Simulation summary

Formula & Symmetry & lab value & Theory & Result \\
\hline
Ba2YCu4O8 & Cmmm & - & r2SCAN+rVV10 & orientation-averaged shear modulus G 52.7 GPa; Young's modulus of a randomly oriented polycrystal 139 GPa; ν (polycrystalline) 0.316; stiffness matrix element C11 295 GPa; stiffness matrix element C12 82.1 GPa; stiffness matrix element C13 115 GPa \\
rubidium tetrachlorocuprate & Cmce & - & r2SCAN+D3 & spin moment of copper 0.58 Bohr magnetons \\
Sr$_{2}$SnSe$_{5}$ & P2$_{1}$2$_{1}$2 & a = 12.028, b = 16.541, c = 8.611 Å (293 K, diffraction, on the paper's own axes) & PBE & lattice parameter along the a axis 12.234 Å; length of lattice vector b 16.798 Å; c lattice constant 8.738 Å \\
Th3P4-type La$_{3}$Se$_{4}$ & - & - & optB88-vdW & net magnetic moment μ 0.0 μB/atom \\
barium manganese arsenide & I4/mmm & a = 4.168, c = 13.468 Å (tetragonal ThCr2Si2-type, 300 K, neutron powder diffraction) & B3LYP & lattice parameter along the a axis 4.260 Å; c lattice constant 13.882 Å \\
chalcopyrite AgGaS2 & I-42d & band gap 2.7 eV (chalcopyrite, 298 K) & PBE+D3 & calculated band gap 1.0 eV \\
Rb2CuVS4 & Fddd & a = 5.448, b = 13.31, c = 23.431 Å (293 K, diffraction, on the paper's own axes) & r2SCAN+D3 & lattice parameter along the a axis 5.403 Å; length of lattice vector b 13.220 Å; c lattice constant 23.167 Å \\
MgCr2O4 & Cmcm & a = 2.851, b = 9.489, c = 9.679 Å (powder, X-ray diffraction, on the paper's own axes) & r²SCAN & lattice parameter along the a axis 2.842 Å; length of lattice vector b 9.485 Å; c lattice constant 9.674 Å \\